DFT results

| Formula | Symmetry | Case | Method | Remark | Result | experiment |
|---|---|---|---|---|---|---|
| MgSiPAs | I2₁2₁2₁ | - | AM05 | - | lowest optical phonon at the zone centre (negative if imaginary) 92.38 cm⁻¹ | - |
| CoSb2-type iridium pernitride | - | +1.2% (010) biaxial strain | hybrid DFT (HSE06) | - | lowest optical phonon at the zone centre (negative if imaginary) 179.3 cm⁻¹ | - |
| Zn₄SSeTe₂ | R3m | - | Stillinger-Weber (force field) | - | lowest optical phonon at the zone centre (negative if imaginary) 48.80 cm⁻¹ | - |
| Ta₃Nb₃CN₂ | P3m1 | - | DFT-PBEsol | - | elastic constant C33 456.9 GPa; elastic constant C44 120.7 GPa; Poisson's ratio (Hill average) 0.285; longitudinal speed of sound in a polycrystal 6.098 km/s; transverse speed of sound in a polycrystal 3.341 km/s; elastic Debye temperature 466.3 K | - |
| ScInAl2N4 | Cm | - | HSE06+BSE | - | refractive index at 589 nm with excitons 2.628 | - |
| Pb₂Sn₂S₃Te | Amm2 | - | DFT (LDA) | doubtful: the gap is so narrow that the bands may be inverted | mean electron mass 0.31 electron masses | - |
| ordered Zn₀.₇₅Cd₀.₂₅O | P4̄3m | - | mTASK | - | hole mass (harmonic mean over directions) 0.597 m_e | - |
| CsKRb₂Te₂ | P3̄m1 | - | PET-OMAD-S (machine-learned potential) | - | elastic constant C44 7.34 GPa; Poisson's ratio (Hill average) 0.292; longitudinal speed of sound in a polycrystal 2.377 km/s; transverse speed of sound in a polycrystal 1.288 km/s; elastic Debye temperature 123.9 K | - |
| cubic strontium chloride | - | - | DFT (r2SCAN) | - | volume 28.5 Å³ per atom | volume 28.30 Å³/atom (diffraction) |
| Sn2TiS5Se | Cm | - | rVV10 | - | lowest optical phonon at the zone centre (negative if imaginary) -51.22 cm⁻¹ | - |
| TiVC | I4₁md | - | DFT-PBEsol | without LO-TO splitting | top optical phonon 761 cm⁻¹ | - |
| Zn₂HgSnS₄ | Pmm2 | - | hybrid DFT (HSE06) | - | energy of formation -0.40 eV per atom | - |
| ZrMnCoGe | F4̄3m | +1.5% (001) biaxial strain | r2SCAN+rVV10 | - | theoretical band gap 0.24 eV | - |
| SnTaAsO₆ | P312 | - | MACE-MPA-0 (machine-learned potential) | without LO-TO splitting | top optical phonon 708 cm⁻¹ | - |
| GaAl₃N₃Sb | Cm | - | DFT-PBEsol | without LO-TO splitting | top optical phonon 831 cm⁻¹ | - |
| Ra₂AuInO₄ | P4/mmm | -0.75% (110) biaxial strain | hybrid DFT (HSE06) | - | strain normal to the (110) plane 0.520 % | - |
| Mg₃Zn₃Se₄Te₂ | P3m1 | - | DFT-PBEsol | - | hole mass (harmonic mean over directions) 0.288 m_e | - |
| TiNb₂TaC₄ | Pmm2 | - | PET-OMat-S (machine-learned potential) | - | bulk modulus 288 GPa | - |
| wolframite-type scandium tantalate | - | +1.5% (010) biaxial strain | DFT (r2SCAN) | - | lowest optical phonon at the zone centre (negative if imaginary) 112.3 cm⁻¹ | - |
| gallium antimonate | F4̄3m | - | optB86b-vdW | - | volume 25.4 Å³ per atom | - |
| delafossite silver indium oxide | R3̄m | -1% [112̄0] uniaxial strain | PET-OMat-S+D3(BJ) (machine-learned potential) | without LO-TO splitting | top optical phonon 584 cm⁻¹ | unstrained AgInO2 (3-layer polytype, R-3m): highest zone-centre phonon 614 cm⁻¹ (powder, Raman) |
| La₂Si | Cmcm | - | DFT (LDA) | doubtful: it includes the strain energy of another functional's geometry | energy of formation -0.43 eV per atom | - |
| In₂Al₅As₄P₃ | R3m | - | PBEsol+D3(BJ) | doubtful: it includes the strain energy of another functional's geometry | energy of formation -0.31 eV per atom | - |
| delafossite silver aluminate | R3̄m | +0.5% (0001) biaxial strain | DFT-PBEsol | - | volume 11.0 Å³ per atom | unstrained AgAlO2 (P63/mmc): volume 11.09 Å³/atom (diffraction) |